Computed values

Calculations on hexagonal intermetallic Ag₂In (space group P6₃/mmc) with MS2 yield a mean density of states in a window of roughly ±0.2 eV centred on EF of 0.222 states/eV per atom. With DFT-LDA, we obtain for orthorhombic Zr₃SiO₈ (space group Pmm2) a ΔEf of -3.48 eV per atom. With MACE-MPA-0+D3(BJ) (machine-learned potential), we obtain for Cd2Hg2S2TeSe (space group Pm) (+2.4% uniaxial strain along [001]) an E(ε) − E(0) of 1.683 meV per atom and a uniaxial stress (tension positive) of 0.784 GPa. Calculations on orthorhombic Ba₂SrTi₃O₉ (barium strontium titanium oxide) (space group Cmmm) (at 20 gigapascals) with GGA-PBE yield an atomic volume of 11.7 Å³/atom. With RPBE, we obtain for trigonal SiSn (space group P-3m1) a mean density of states in a window of roughly ±0.4 eV centred on EF of 0.148 states/eV per atom. With DFT-LDA, we obtain for Sc2Ge2S5 (space group P-3m1) an atomic volume of 19.4 Å³/atom. With HSE06@PBE, we obtain for a nanosheet of AgP₂BiSe₆ (both in-plane lattice constants changed by -1.5%) a theoretical electronic band gap of 2.42 eV. With GGA-PBEsol, we obtain for monoclinic HfNbTi₂O₈ (hafnium niobium titanium oxide) (space group Cm) (-0.8% biaxial strain parallel to (100)) a first-shell Hf bond distance (max.) of 2.239 angstrom and an out-of-plane strain normal to (100) of 0.989 %. With GGA-PBEsol, we obtain for orthorhombic Rb₂AuCuO₄ (rubidium gold copper oxide) (space group Amm2) a D_calc of 5.013 g/cc, an average nearest-neighbour interatomic distance of 2.087 angstrom, a cell length c of 11.85 angstrom and an average Rb-site bond length (first coordination sphere) of 3.021 angstrom. Calculations on cubic intermetallic TiNiAl₂ (space group Fm-3m) (at 4.5 gigapascals) with r2SCAN meta-GGA yield a mean density of states in a window of roughly ±0.2 eV centred on EF of 0.651 states/eV per atom, a Fermi velocity averaged over the Fermi surface of 3.142 10⁵ m/s and a spin polarisation of the electronic states near the Fermi level of 44.98 %. Calculations on orthorhombic Co₃NiSi₈ (cobalt nickel silicide) (space group Cmmm) with GFN1-xTB (tight binding) yield an atomic volume of 13.9 Å³/atom. With SevenNet-l3i5+D3(BJ) (machine-learned potential), we obtain for monoclinic H₄MgZnO₄ (space group C2/m) an atomic volume of 8.0 Å³/atom. With GGA-PBE, we obtain for tetragonal HfZr₂SnO₈ (hafnium zirconium tin oxide) (space group P-4m2) a cell parameter a of 3.610 angstrom, a cell length c of 10.69 angstrom, a D_calc of 7.242 g/cc and an average nearest-neighbour interatomic distance of 2.063 angstrom. With revPBE, we obtain for rhombohedral Sr₃MgPtO₆ (strontium magnesium platinum oxide) (space group R-3c) (+0.8% axial strain in the [1-100] direction) (remark: doubtful: the differences between the cells may be largely numerical noise or rounding) a hole effective mass (harmonic mean over directions) of 1.769 m_e. Calculations on orthorhombic PbZnSeTe (space group Fmmm) (at 6 gigapascals) with GGA-PBE yield a mean density of states in a window of roughly ±0.2 eV centred on EF of 0.443 states/eV per atom. With r2SCAN meta-GGA, we obtain for hexagonal intermetallic Ti₃Bi (space group P6₃/mmc) a mean density of states in a window of roughly ±0.2 eV centred on EF of 1.456 states/eV per atom. Calculations on Sn2AsBr (space group Amm2) with DFT-LDA yield a Fermi velocity averaged over the Fermi surface of 4.851 10⁵ m/s. With GGA-PBEsol, we obtain for rhombohedral HfTa₂WC₄ (hafnium tantalum tungsten carbide) (space group R3m) (-2% biaxial strain parallel to (0001)) an atomic volume of 10.7 Å³/atom. With GGA-PBEsol, we obtain for hexagonal intermetallic BaAg₅ (space group P6/mmm) (keeping the BaSn₅ lattice) a mean density of states in a window of roughly ±0.2 eV centred on EF of 0.427 states/eV per atom. With GGA-PBEsol, we obtain for monoclinic As₃Sb (space group Pm) (-1.6% axial strain in the [001] direction) an E(ε) − E(0) of 2.473 meV per atom and a uniaxial stress (tension positive) of -2.231 GPa. With r2SCAN meta-GGA, we obtain for CsCl-type RuSi (space group Pm-3m) (+3% biaxial strain parallel to (110)) an E(ε) − E(0) of 27.76 meV per atom and an avg. in-plane stress (+ = tension) of 11.48 GPa. Calculations on W3GeSi5 (space group Fmm2) with SevenNet-0 (machine-learned potential) yield an atomic volume of 14.0 Å³/atom. Calculations on rhombohedral Cu₅NiO₈ (copper nickel oxide) (space group R-3m) with MACE-MPA-0 (machine-learned potential) yield a VRH shear modulus G of 37.67 GPa, an aggregate Young's modulus Y (VRH) of 104.6 GPa, a second-order elastic constant C11 of 214.4 GPa, a second-order elastic constant C12 of 125.9 GPa, a second-order elastic constant C13 of 121.3 GPa and a second-order elastic constant C33 of 241.4 GPa. With GGA-PBE, we obtain for hexagonal CrN (chromium nitride) (space group P-6m2) (keeping the WN lattice) a magnetic moment of 0.42 μ_B/atom. Calculations on trigonal MgZn₃O₄ (magnesium zinc oxide) (space group P3m1) (+1% biaxial strain parallel to (0001)) with GW (G0W0@PBEsol) yield a theoretical Eg^dir of 2.531 eV. In experiments on Mg0.25Zn0.75O (alloy, wurtzite, P63mc), the band gap is 3.8 eV (film, 300 K, optical absorption). With GGA-PBE, we obtain for columbite TiO₂ (-3% axial strain in the [010] direction) an atomic volume of 10.4 Å³/atom. When unstrained TiO2 (P42/mnm) is measured, the volume is 10.41 Å³/atom (diffraction). With GW (G0W0@PBEsol), we obtain for w-BN (space group P6₃mc) a theoretical electronic band gap of 6.72 eV. In the lab, BN (hexagonal, P63/mmc) shows a band gap of 5.9 eV (direct). With r2SCAN meta-GGA, we obtain for tetragonal SrCaTi₂O₆ (strontium calcium titanium oxide) (space group P4mm) (+3.6% biaxial strain parallel to (001)) (remark: doubtful) a hole effective mass (harmonic mean over directions) of 1.247 m_e. Calculations on orthorhombic SeBr (space group Aea2) (+1.6% biaxial strain parallel to (010)) with HSE06@PBE yield a theoretical electronic band gap of 1.65 eV. Calculations on trigonal GeSSe (space group P-3m1) with PBE+D3(BJ) (remark: without LO-TO splitting) yield a highest Γ-point phonon frequency of 380 cm^-1. With PBE+D3(BJ), we obtain for rhombohedral AuPAsBr (space group R3m) a ΔEf of 0.05 eV per atom. With GGA-PBEsol, we obtain for cubic Hf₃AlC (hafnium aluminum carbide) (space group Pm-3m) a lowest Γ-point phonon frequency excluding acoustic modes (imaginary reported as negative) of 132.0 cm^-1.